DFT results

Ga3Ge2PtSc3 (#189) / r2SCAN / field gradient Vzz (Sc) 0.56 ×10²¹ V/m² / field gradient's asymmetry (Sc) 0.75 / quadrupole coupling size (Sc) 2.96 MHz / highest NQR line (Sc) 0.597 MHz / field gradient Vzz (Ga) -6.17 ×10²¹ V/m² / field gradient's asymmetry (Ga) 0.29
As2BaPd2 (#129) / r2SCAN / colour CIELAB (L*) 73 / colour CIELAB (a*) 4 / colour CIELAB (b*) 30 / colour CIELAB (C*) 30
Cl9K2Ta3 (#12) / r²SCAN+rVV10 / elastic constant (C46) -0.6 GPa
HfNa3Se8Y3 (#166) / r²SCAN+rVV10 / field gradient Vzz (Na) -0.141 ×10²¹ V/m² / field gradient's asymmetry (Na) 0.17 / quadrupole coupling size (Na) 0.355 MHz / highest NQR line (Na) 0.178 MHz / field gradient Vzz (Y) 1.43 ×10²¹ V/m² / field gradient's asymmetry (Y) 0.13
AgF8Na2Tc (#65) / r2SCAN / mean spins with what they induce (Ag) 1 μB / mean spins with what they induce (Tc) 3 μB
BrCeO4Ta (#12) / r2SCAN / electron density of states mass 21 m_e / effective density of conduction states at 300 K 2.5e+21 per cm³ / distance to the next conduction band 0.00 eV / hole mass 1.2 m_e / hole density of states mass 8.3 m_e / effective density of valence states at 300 K 6.1e+20 per cm³
C3KN3O4 (#12) / r2SCAN / energy above hull 700 meV/atom / cohesive energy 4.80 eV/atom / density 2.17 g/cm³
Sr2MgAg3Sb4 (P-4m2) / r²SCAN+rVV10 / mean Bader charge (Sr) 1.46 e / mean Bader charge (Mg) 1.56 e / mean Bader charge (Ag) -0.31 e / mean Bader charge (Sb) -0.89 e
Co2NTi6 (#14) / r2SCAN / formation energy -0.57 eV per atom
Cl6CoPdRb2 (#166) / r²SCAN+U / magnetisation 0.048 T
Ni2Mo3O8 (P63mc) / r²SCAN+U / largest spin moment within a sphere 1.70 μB / best other order less best altermagnet -1.2 meV per magnetic atom [observed: ordered moment 1.47 μB (hexagonal, polar honeycomb M2Mo3O8 type, single crystal, for Ni, 2 K, single-crystal neutron diffraction)]
NpO4Sc (#65) / r²SCAN+U / sizes of spin moments (with spin-orbit coupling, Np) 1.68 μB
AlNbNi14 (#123) / r2SCAN / quadrupole coupling size (Al) 0.266 MHz / highest NQR line (Al) 0.080 MHz
Ba(IO3)2·H2O (#15) / r2SCAN / mean Bader charge (Ba) 1.71 e / mean Bader charge (H) 0.62 e / mean Bader charge (I) 2.64 e / mean Bader charge (O) -1.18 e
Ba2P3Pd (#14) / r²SCAN+rVV10 / elastic constant (C44) 30.5 GPa / elastic constant (C55) 26.3 GPa / elastic constant (C66) 31.7 GPa / elastic constant (C15) -1.1 GPa / elastic constant (C25) -11.3 GPa / elastic constant (C35) -3.5 GPa
BaRuO4F (P-1), 99Ru Mössbauer spectrum / r2SCAN / isomer shift against Ru metal (Ru) 0.75 mm/s / quadrupole coupling (Ru) -0.73 mm/s / field gradient Vzz (Ru) -9.44 ×10²¹ V/m² / field gradient's asymmetry (Ru) 0.25
Fe5Sn (#164) / r2SCAN / states at the Fermi level per eV per atom of its element (Fe 3d) 0.53 / states at the Fermi level per eV per atom of its element (Sn 5s) 0.038 / states at the Fermi level per eV per atom of its element (Sn 5p) 0.29
NpO6PdSr (#163) / r2SCAN / site moments (Np) 1.04 μB / site moments (O) -0.04 μB
Ba2Ga3Pt4Sc (#115) / r2SCAN / shear modulus 19.0 GPa / Young's modulus 52.9 GPa / Poisson ratio 0.39 / density 10 g/cm³ / hydrostatic bulk modulus 83.2 GPa / universal anisotropy index 2.8
Au5K3Pb (#74) / r2SCAN / formation energy -0.36 eV per atom
TaSe (R-3m) / HSE06 / computed band gap with spin-orbit coupling 0.00 eV
Au2Cu3Ni (#65) / r2SCAN / permittivity at 633 nm (ε1) -13 / permittivity at 633 nm (ε2) 16
RbCeCoF6 (Imma) / r²SCAN+U shifted to the HSE06 gap / onset of direct absorption at 1 per μm 4.71 eV / computed onset above band gap 0.32 eV / onset of direct absorption at 10 per μm 8.68 eV / direct absorption at 589 nm 0.00 per μm / efficiency of an ideal solar cell 0.5 μm thick by direct absorption 0.0 %
AlMoO8Sr4 (#65) / HSE06 / sizes of the largest moments within atomic spheres (Mo) 0.50 μB
BrF2GeRb (#11) / r²SCAN+rVV10 / volume 24.9 Å³ per atom
CrLiS4Sn (#74) / r2SCAN / electrons per atom (filled shells, Cr 3d) 4.6 / band centre from the valence band top (filled shells, Cr 3d) -1.66 eV / electrons per atom (filled shells, Sn 5s) 1.2 / band centre from the valence band top (filled shells, Sn 5s) -7.60 eV / electrons per atom (filled shells, Sn 5p) 1.9 / electrons per atom (filled shells, S 3p) 4.7
C7H8AuBrN2 (#2) / r²SCAN+rVV10 / distance to the next valence band 0.05 eV
Cl6FeScTl (#5) / r²SCAN+U+rVV10 / computed band gap 3.05 eV
Cl9KMn2Tl3 (#164) / r²SCAN+U+rVV10 / volume 28.2 Å³ per atom
F3Nb2O3 (#166) / r2SCAN / mean Bader basin volume (Nb) 9.8 Å³ / mean Bader basin volume (O) 16.6 Å³ / mean Bader basin volume (F) 15.5 Å³
AcCoO5Pa (#15) / r²SCAN+U / hole mass (along b) 6.7 m_e / hole mass (at 11° from [101]) 11 m_e / hole mass (at 5° from [10−1]) 14 m_e
AlCu (#19) / r2SCAN / electrons per atom (filled shells, Cu 3d) 9.7 / band centre from the Fermi level (filled shells, Cu 3d) -4.15 eV / electrons per atom (filled shells, Al 3p) 2.5 / band centre from the Fermi level (filled shells, Al 3p) -4.60 eV